First-principles data

monoclinic ordered KTe₀.₅S₁.₅ (P2₁/c), Sb incorporated on the Te sublattice, 1/4 substitution | DD-r2SCANH (remark: doubtful) | calculated widest DOS gap near the Fermi level EF: 2.202 eV
CuBC4N4 (P-43m), Se substituting for N, 25% Se | DFT-HSE06 (remark: doubtful: the cells may differ in a second way, such as a distortion that only some of them made, so their differences needn't come from the stated change) | calculated widest DOS gap near the Fermi level EF: 2.634 eV | calculated electronic gap between occupied and empty levels: 0.000 eV
orthorhombic SrZrO₃ (Pnma), Hf incorporated on the Sr sublattice, 1/8 substitution | DFT-HSE06 | calculated widest DOS gap near the Fermi level EF: 5.556 eV | calculated electronic gap between occupied and empty levels: 0.000 eV
monoclinic CuIrS₂ (P2₁/m), Ti incorporated on the Ir sublattice, 1/8 substitution | DFT-HSE06 (remark: doubtful) | calculated widest DOS gap near the Fermi level EF: 1.534 eV
eulytite (Bi₄Si₃O₁₂), Se incorporated on the O sublattice, 1/24 substitution | DFT-HSE06 | calculated widest DOS gap near the Fermi level EF: 4.335 eV | calculated electronic gap between occupied and empty levels: 4.335 eV; vs experimental value: undoped Bi4Si3O12 (I-43d): optical gap 4.35 eV (single crystal, transmission cut-off wavelength)
orthorhombic ordered TiBr₀.₅I₂.₅ (Amm2) | HISS (remark: doubtful) | calculated widest DOS gap near the Fermi level EF: 1.678 eV | calculated electronic gap between occupied and empty levels: 1.678 eV
Ga₆Te₄SeS, isolated sheet | r2SCAN+D4 | calculated widest DOS gap near the Fermi level EF: 1.924 eV | calculated electronic gap between occupied and empty levels: 1.924 eV
SrCu2SiS4 (I-42m), Ge substituting for Si, 1 in 4 | HISS | calculated widest DOS gap near the Fermi level EF: 2.886 eV | calculated electronic gap between occupied and empty levels: 2.886 eV; vs experimental value: undoped SrCu2SiS4 (P3121): band gap 3.04 eV (powder, 295 K, diffuse reflectance)
orthorhombic BeZnTe₂ (Pmn2₁), Bi incorporated on the Te sublattice (next to 3 Be and 1 Zn), 1/16 substitution | r2SCAN+D3(BJ) | calculated widest DOS gap near the Fermi level EF: 1.994 eV | calculated electronic gap between occupied and empty levels: 0.000 eV
triclinic Rb₂ZnP₂Se₆ (P1̄), neutral Zn monovacancy, supercell of 44 atoms | DFT-HSE06 | calculated widest DOS gap near the Fermi level EF: 2.309 eV | calculated electronic gap between occupied and empty levels: 2.309 eV
La4Ti3O12 (R-3), In substituting for Ti (site 2 of 2), 1 in 6 | r2SCAN+D3(BJ) | calculated widest DOS gap near the Fermi level EF: 2.973 eV | calculated electronic gap between occupied and empty levels: 0.000 eV; vs experimental value: undoped La4Ti3O12 (R-3): band gap 3.95 eV (powder, diffuse reflectance onset)
MgAl2O4 spinel (Fd-3m), Ni substituting for Mg, 1 in 8 | DFT-HSE06 (remark: doubtful) | calculated widest DOS gap near the Fermi level EF: 4.544 eV
K2Sc2As2O (I4/mmm), Sr substituting for K, 1 in 10 | DFT-r2SCAN | calculated widest DOS gap near the Fermi level EF: 0.280 eV | calculated electronic gap between occupied and empty levels: 0.000 eV
monoclinic Pb₃Sn₂S₃Se₂ (Cm), neutral antisite S on the Se sublattice (next to 3 Pb and 3 Sn), supercell of 30 atoms | DFT-HSE06 (remark: doubtful: the cells may differ in a second way, such as a distortion that only some of them made, so their differences needn't come from the stated change) | calculated widest DOS gap near the Fermi level EF: 0.465 eV | calculated electronic gap between occupied and empty levels: 0.465 eV
4H-SiC, As incorporated on the C sublattice (site 2 of 2), 1/36 substitution | DFT-HSE06 | calculated widest DOS gap near the Fermi level EF: 2.851 eV | calculated electronic gap between occupied and empty levels: 0.000 eV; vs experimental value: undoped SiC (4H, P63mc): band gap 3.2 eV (298 K)
triclinic Sb₂SnSe₅ (P1), neutral Se monovacancy (site 1 of 5), supercell of 32 atoms | r2SCANh | calculated widest DOS gap near the Fermi level EF: 1.592 eV | calculated electronic gap between occupied and empty levels: 1.592 eV